First-principles data

Calculations on UFe2B6 [Immm, No. 71] with r²SCAN yield a volume of 8.8 Å^3/atom.

Calculations on Pb2ZnTeO6 [R-3, No. 148] with r²SCANh yield a magnetic moment of 0.00 μ_B/atom.

With r²SCAN, we obtain for Nb6Si2O11 [P-3m1, No. 164] an enthalpy of formation of -2.56 eV/atom.

With HSE06, we obtain for Ba2LaOsO6 [R-3] a max. atomic moment of 1.44 Bohr magnetons, a μ_0M_s of 0.00 T and a min(E_non-FM) − E_FM of -32 meV per magnetic atom.

With r²SCAN+U, we obtain for Mn4NF5 [P-1, No. 2] a density ρ of 4.10 g cm⁻³ and an energy relative to competing phases of 129 meV per atom.

Calculations on CdSeO3 (cadmium selenite) [Pnma, No. 62] (gap: HSE06, wavelength: 589, thickness: 500) with r²SCAN with independent particles and HSE06's gap, at 589 nm yield a sub-direct-gap refractive index n(589 nm) of 2.01 and a birefringence at 589 nm (if below the direct band gap) of 0.136.

Calculations on HfTiMoN [P4/nmm] with r²SCAN yield a magnetic moment of 0.00 μ_B/atom.

With HSE06, we obtain for Al(SO4)F [P212121, No. 19] a computed band gap E_g of 8.48 eV.

Measurements on LiMgP (F-43m) find a band gap of 2.43 eV (optical). Calculations on half-Heusler LiMgP [F-43m, No. 216] with HSEsol yield a computed band gap E_g of 2.07 eV.

With r²SCAN+U, we obtain for La4Co3O10 [Fmm2, No. 42] (remark: the magnetic order is undecided) a magnetic moment of 0.41 μ_B/atom.

With HSE06, we obtain for CsKAg2Te2 [P-3m1, No. 164] a computed direct band gap of 1.45 eV.

Calculations on As3POS5 [Cm, No. 8] with r²SCAN+D4 yield a magnetic moment of 0.00 μ_B/atom.

In the lab, LaTe (Fm-3m) shows a volume of 33.32 Å³/atom (diffraction). Calculations on LaTe (lanthanum monotelluride) [P63/mmc, No. 194] with r²SCAN yield a volume of 35.0 Å^3/atom.

With r²SCAN, we obtain for Ta2OsB2 [P4/mnc, No. 128] a magnetic moment of 0.00 μ_B/atom.

With HSE06, we obtain for Cs2CuNbSe4 [Fddd, No. 70] a computed band gap E_g of 2.54 eV.

Calculations on ScFeSi [Pnma] with r²SCAN yield a max. atomic moment of 2.43 Bohr magnetons, a μ_0M_s of 0.00 T, an absolute spin polarisation at the Fermi level of 0.0 % and a min(E_non-FM) − E_FM of -40 meV per magnetic atom.

Experiment gives AgYSe2 (P212121) a density of 5.79 g/cm³ (orthorhombic, AgErSe2 type, X-ray density). Calculations on AgYSe2 [P212121, No. 19] with r²SCAN yield a density ρ of 5.91 g cm⁻³, an energy relative to competing phases of 10 meV per atom and an E_coh of 4.44 eV/atom.

Calculations on gamma-Be2(BO3)F with r²SCAN yield a magnetic moment of 0.00 μ_B/atom.

With r²SCAN, we obtain for YReB2 [Pnma, No. 62] a B p partial density of states at the Fermi level of 0.024 per eV per atom of any kind.

Calculations on Na5Co2F12 [R3, No. 146] with r²SCAN+U (remark: the magnetic order is undecided) yield a max. atomic moment of 3.14 Bohr magnetons, a μ_0M_s of 0.14 T and a min(E_non-FM) − E_FM of 0.0 meV per magnetic atom.

Calculations on Zn2(OH)4·5H2O [C2, No. 5] with r²SCAN+rVV10 yield a density ρ of 2.42 g cm⁻³, an energy relative to competing phases of 32 meV per atom and an E_coh of 3.60 eV/atom.

In experiments on MnCrF5 (orthorhombic), the density is 3.73 g/cm³ (X-ray density). Calculations on MnCrF5 [C2/c, No. 15] with r²SCAN yield a density ρ of 3.74 g cm⁻³, an energy relative to competing phases of 13 meV per atom and an E_coh of 4.59 eV/atom.

With HSE06, we obtain for SrAgTeF [P4/nmm] a computed band gap E_g of 2.19 eV.

Calculations on Hf3GeO8 [P2, No. 3] with PBE yield a magnetic moment of 0.00 μ_B/atom.

Calculations on TlFeCl3F [Pm, No. 6] with HSE06 yield a computed direct band gap of 3.29 eV and a density ρ of 3.52 g cm⁻³.

With r²SCAN, we obtain for Ba2HfReO6 [Fm-3m] a volume of 13.9 Å^3/atom.

With r²SCAN+rVV10, we obtain for CsSiBr3 [Pmn21, No. 31] a volume of 36.9 Å^3/atom.

With r²SCAN, we obtain for Bi2Cu3S5 [R-3m] an enthalpy of formation of -0.31 eV/atom.

Calculations on Mg2TiB6 [P6/mmm, No. 191] with PBE yield a shear modulus G of 169 GPa and a Young modulus of 386 GPa.

With PBE, we obtain for EuSiN2 [P21/c, No. 14] a K_0 of 96 GPa.

With PBE, we obtain for Cs4CdSb2 [P63/mmc] a magnetic moment of 0.00 μ_B/atom.

With r²SCAN, we obtain for LiZn2AlS4 [I-4, No. 82] an electronic part of the relative permittivity at the r²SCAN level of 4.71.